Calculated properties

Formula & Symmetry & Case & Functional & Remark & Result & observed \\
\hline
hexagonal indium monobismuthide & P-6m2, No. 187 & (11-20) facet, d$_{slab}$ = 12.0 Å & optPBE-vdW & doubtful: it includes the strain energy of another functional's geometry & surface energy 0.5 J/m2 & - \\
SrCaSnO4 & Cmcm & - & DFT-HSE06 & - & formation energy -2.4 eV/atom & - \\
trigonal Au$_2$Pt$_7$ & P-31m, No. 162 & (10-10) facet, d$_{slab}$ = 8.4 Å & PET-OMAD-S (machine-learned potential) & - & surface energy 1.8 J/m2 & - \\
trigonal BaBeHP & P3m1, No. 156 & (11-20) facet, d$_{slab}$ = 17.9 Å & r2SCAN+D4 & - & ionization energy 3.8 eV & - \\
L12-ordered Au$_3$Cu & - & Hg on the Au site (Hg$_{Au}$), Hg doping level: 4.17% & DFT-PBEsol & - & density of states within about 0.4 eV of the Fermi level 0.305 states/eV per atom & - \\
RbCa2Cl5 & Immm & - & DFT-HSE06 & - & formation energy -2.4 eV/atom & - \\
orthorhombic Nb$_6$PdTa$_5$ & Immm, No. 71 & - & optPBE-vdW & doubtful: it includes the strain energy of another functional's geometry & formation energy 0.0 eV/atom & - \\
hexagonal KO$_2$Y & P6$_3$/mmc, No. 194 & (11-20) facet, d$_{slab}$ = 6.9 Å & TM & - & ionization energy 3.2 eV & - \\
orthorhombic Pt$_4$Si$_4$Zr$_3$ & Immm, No. 71 & neutral Pt self-interstitial (Pt$_{i}$), periodic cell with 33 atoms & DFT-PBEsol & - & density of states within about 0.4 eV of the Fermi level 0.402 states/eV per atom & - \\
tetragonal Mo$_2$Ti$_3$Zn & P4/mmm, No. 123 & (101) facet, d$_{slab}$ = 6.0 Å & DFT-r2SCAN & - & surface energy 2.4 J/m2 & - \\
RhSnS & P-1 & Sb substituting for S, 1 in 12 & PET-MAD-S 1.6 (machine-learned potential) & - & substitution energy 0.8 eV & - \\
Cu2HgGeSSe3 & Cm & Zn substituting for Cu, 1 in 8 & DFT-PBEsol & - & substitution energy -0.2 eV & - \\
monoclinic AsAu$_6$Cs$_2$Rb$_4$Sb$_3$ & Pm, No. 6 & - & DFT-PBEsol & - & mean distance from Sb to its 3 nearest neighbours 2.655 Å; mean distance from As to its 3 nearest neighbours 2.516 Å & - \\
Sc3CoPd2 & P4/mmm & Ni substituting for Co, 1 in 4 & DFT-PBEsol & - & density of states within about 0.4 eV of the Fermi level 0.671 states/eV per atom; spin polarisation near the Fermi level -0.35 %; largest spin moment on one atom 0.697 μB & - \\
Cu3Au-type Ir$_3$Nb & - & Ti on the Ir site (Ti$_{Ir}$), 1 of 24 replaced & DFT-r2SCAN & - & lattice constant a 3.906 Å; mean distance from the doped site to its 12 nearest neighbours 2.776 Å; change in volume per atom 0.494 % & - \\
triclinic Ba$_4$S$_3$Si$_2$Te$_5$ & P1, No. 1 & - & TASK & - & mean electron effective mass 0.69 m_e & - \\
cubic AgLaZn$_2$ & Fm-3m, No. 225 & (110) facet, d$_{slab}$ = 9.7 Å & r2SCAN+SOC & - & work function 3.5 eV & - \\
tetragonal AlCsTe$_2$ & I4/mcm, No. 140 & - & PET-MAD-S 1.6 (machine-learned potential) & without LO-TO splitting & highest zone-center phonon frequency 347 cm-1 & - \\
orthorhombic MgO$_3$Sn$_2$ & Pmn2$_1$, No. 31 & - & DFT-PBEsol & - & volume 19 Å³/atom & - \\
Cd4ZnSe5 & R3m & (11-20) surface, 8.5 Å film & DFT-PBEsol & - & ionization energy 5.7 eV & - \\
monoclinic Ba$_2$S$_8$Sn$_3$ & C2/m, No. 12 & neutral S vacancy (V$_{S}$) (site 1 of 3), 26-site supercell, all Δμ = 0 relative to the elemental phases & PET-MAD-S 1.6 (machine-learned potential) & - & formation energy 2.0 eV & - \\
InAl2N3 & Cc & (010) surface, 14.6 Å film & r2SCAN+D3(BJ) & - & surface energy 2.3 J/m2 & - \\
tetragonal AgAlCuTi & P4mm, No. 99 & (110) facet, d$_{slab}$ = 4.0 Å & DFT-PBEsol & - & work function 4.3 eV & - \\
B20 NiSi & P213 & - & rSCAN & - & calculated band gap 0.0 eV & NiSi (Pnma): band gap = 0 eV (a metal, no gap) \\